Simulation summary

Within r²SCAN, orthorhombic C5H12Cl2N2Pd (P2_12_12_1) (under 1.5 GPa pressure) (remark: doubtful) is found to have a hole mass (harmonic mean over directions) of 4.591 m_e.
Within PBEsol, W3GaC2 (P63/mmc) is found to have a volume of 12.2 Å³/atom.
Within PBEsol, SrRuAl2 (Cmcm) is found to have an elastic Debye temperature of 293.6 K.
tetragonal TiCaN2 (I4_1/amd) was studied in HSE06, where its volume equals 11.6 Å³/atom. In the lab, TiCaN2 (Pmmn) shows a volume of 13.41 Å³/atom (293 K, diffraction).
Within r2SCAN+rVV10, trigonal Al3Ga3P4As2 (P3m1) is found to have a hole mass (harmonic mean over directions) of 0.277 m_e.
Within r²SCAN, Nb7Pt (I4/mmm) (on the lattice of V7Pt) is found to have a calculated band gap of 0.00 eV.
tetragonal Ag2MgF8 (I422) (cell parameters taken from MgCu2F8) was studied in r²SCAN, where its reflectance at 589 nm equals 18.14 %, its refractive index at 589 nm equals 2.329, its extinction coefficient at 589 nm equals 0.545, its refractive index at 193 nm equals 0.747 and its extinction coefficient at 193 nm equals 0.352.
tetragonal lead iron tantalate (P4/mmm) (-3.6% (110) biaxial strain) was studied in r2SCAN+SOC (remark: not the ground state), where its net magnetic moment equals 0.48 μB/atom.
Within r²SCAN, orthorhombic Ru5Co (Amm2) is found to have a net magnetic moment of 0.21 μB/atom.
orthorhombic ordered Cd0.75Zn0.25S0.25Te0.25Se0.5 (Amm2) was studied in HSE06, where its calculated band gap equals 0.91 eV.
Within PBEsol, tetragonal ordered InAs0.5P0.5 (P4/mmm) is found to have a density of states within about 0.2 eV of the Fermi level of 0.572 states/eV per atom.
hexagonal ordered Si0.5Ge0.5 (P-6m2) was studied in HSE06, where its calculated smallest direct gap equals 1.463 eV.
Within DD-RSH-CAM, C3H9Br2IS (C2/c) (at 4 GPa) is found to have a calculated band gap of 4.44 eV.
Nb3Mo5 (Imm2) was studied in PET-OMAD-S (machine-learned potential), where its formation energy equals -0.09 eV/atom.
monoclinic Au9CuAg2 (C2/m) was studied in PBEsol, where its calculated band gap equals 0.00 eV.
Within PBEsol, scheelite-type calcium molybdate (I4_1/a) (-1% (001) biaxial strain) is found to have a calculated smallest direct gap of 3.353 eV. Experiment gives unstrained CaMoO4 (I41/a) a band gap of 3.87 eV (powder, optical band gap).